Calculations on InAlGe [P63/mmc] (at 6 GPa) with DFT-PBE yield a volume of 19.6 Å³/atom.

With DFT-PBE, we obtain for IrCoAl2 [P4/mmm] (+1.2% uniaxial strain along [001]) an electronic density of states near the Fermi level (within about 0.2 eV) of 0.314 states/eV per atom, a spin polarisation of the electronic states near the Fermi level of 31.18 % and a maximum site-projected spin moment of 0.299 μ_B.

With DFT (r2SCAN), we obtain for NaNbOH3 [P-1] (at 9 GPa) a volume of 9.4 Å³/atom.

Calculations on Ru3Ir [P-3m1] (-2% biaxial strain in the (11-20) plane) with vdW-DF-cx yield an electronic density of states near the Fermi level (within about 0.2 eV) of 0.803 states/eV per atom.

Calculations on PbGeMo2Te6 [R3] (+3% biaxial strain in the (0001) plane) with LDA (VWN) yield an electronic density of states near the Fermi level (within about 0.2 eV) of 0.591 states/eV per atom, a spin polarisation of the electronic states near the Fermi level of 31.68 % and a maximum site-projected spin moment of 1.584 μ_B.

Calculations on Al3P2As [P3m1] with rSCAN yield a volume of 21.3 Å³/atom.

Calculations on TaMoSe4 [P-6m2] with PBE+D3(BJ) yield a lattice parameter a of 3.363 Å, a lattice parameter c of 12.45 Å, a ρ of 8.072 g/cm^3 and a mean nearest-neighbour distance of 2.561 Å.

With HSE06@PBE, we obtain for a nanosheet of In3Al2GaSe6 (on the lattice of In3Al2GaS6) (remark: doubtful) a conduction band minimum below the vacuum level of 3.90 eV.

Calculations on ZrGeSi2O8 [P3m1] with rigid-ion Morse (force field) (remark: without LO-TO splitting) yield a highest-frequency Γ mode without LO–TO splitting of 1161 1/cm.

With DFT-PBEsol, we obtain for GaAl3N4 [P3m1] (+0.8% uniaxial strain along [0001]) a volume of 10.9 Å³/atom.

Calculations on NaCl-type BaSe with PW91 yield an E_form of -2.09 eV per atom. In the lab, it shows a formation enthalpy of -89 kcal/mol (298.15 K).

Calculations on 21R-SiC [R3m] with PET-MAD-S 1.6 (machine-learned potential) yield a volume of 10.3 Å³/atom. Experimentally, SiC (P3m1) has a volume of 10.33 Å³/atom (diffraction).

With DFT-PBE, we obtain for a nanosheet of ordered In0.5AlGa0.5Se3 a hole effective mass (harmonic mean over directions) of 0.503 mₑ.

With PET-MAD-S 1.6 (machine-learned potential), we obtain for ordered Cd0.625Mg0.375S0.875Se0.125 [R3m] an incompressibility of 58 GPa.

Calculations on NiPd [R-3m] (at 3 GPa) with DFT-PBEsol yield a magnetic moment of 0.53 μB/atom.

Calculations on Ba2CaNb3O9 [Cmmm] (+2% uniaxial strain along [100]) with DFT-PBEsol yield a longest Ba–X distance (X = first-shell neighbor) of 2.923 Å and a mean lateral strain ε_lat of -0.614 %.